Si7C (P-4m2), +1% biaxial strain in the (001) plane
functional: r2SCAN meta-GGA
strain normal to the (001) plane: -0.708 %

Cs2AgRhCl6 (P-3m1)
functional: DD-RSH-CAM
computed band gap: 5.13 eV

K2PtSe2 (Immm), +2.25% shear strain between [100] and [010]
functional: HLE16
mean electronic relative permittivity: 5.034
long-wavelength refractive index (mean over directions): 2.244

Sr2H3Br (P-3m1), at the lattice parameters of Ba2H3Br
functional: HSE06 hybrid DFT
computed smallest direct gap: 2.845 eV

ScAl2N3 (I-4m2), -1% [001] uniaxial strain
functional: PBEsol on HSE06 bands + spin-orbit coupling
electron mobility at 300 K (mean over directions): 483.1 cm²/(V s)
electron mobility at 300 K (along the stress): 455.6 cm²/(V s)
electron mobility at 300 K (across the stress, on average): 496.9 cm²/(V s)
hole mobility at 300 K (mean over directions): 23.09 cm²/(V s)
hole mobility at 300 K (along the stress): 31.47 cm²/(V s)
hole mobility at 300 K (across the stress, on average): 18.91 cm²/(V s)

YAlN2 (P3m1)
functional: AM05
volume: 14.2 Å³ per atom

α-Ta2C (P-3m1)
functional: HSE06 hybrid DFT
volume: 13.7 Å³ per atom
experimental value: volume 13.77 Å³/atom (293 K, diffraction)

Sr2Al3Ge (Pmm2)
functional: HSE06 hybrid DFT
formation energy: -0.40 eV per atom

chalcopyrite MgSiP2 (I-42d), +2% uniaxial strain along [110], other dimensions held
functional: DFT (PBEsol)
remark: without LO-TO splitting
highest zone-center phonon: 470 cm⁻¹

Mg4ZnS4Te (I-4)
functional: DFT (PBEsol)
computed band gap: 2.61 eV

VAg (Pmma)
functional: DFT (PBEsol)
density: 8.925 g/cm³
mean distance to the nearest neighbour: 2.617 Å
lattice constant a: 4.451 Å
lattice constant b: 2.617 Å
lattice constant c: 5.075 Å
mean distance from the Ag site to its 12 nearest neighbours: 2.771 Å

ScPt2Zn (P4/mmm)
functional: DFT (PBEsol)
bulk modulus: 172 GPa

Ba2NiPdO6 (P3m1)
functional: DFT (PBEsol)
formation energy: -1.70 eV per atom

TaW2Mo (Immm), under an applied pressure of 4 GPa
functional: DFT-LDA
volume: 15.5 Å³ per atom

Ta2PtPd (Cmmm), (001) in-plane biaxial strain of +1%
functional: r2SCAN meta-GGA
density of states within about 0.2 eV of the Fermi level: 0.602 states/eV per atom
mean Fermi velocity: 5.670 10⁵ m/s
mean in-plane stress, positive in tension: 4.899 GPa

FePdP (P4/nmm)
functional: r2SCAN meta-GGA
volume: 12.7 Å³ per atom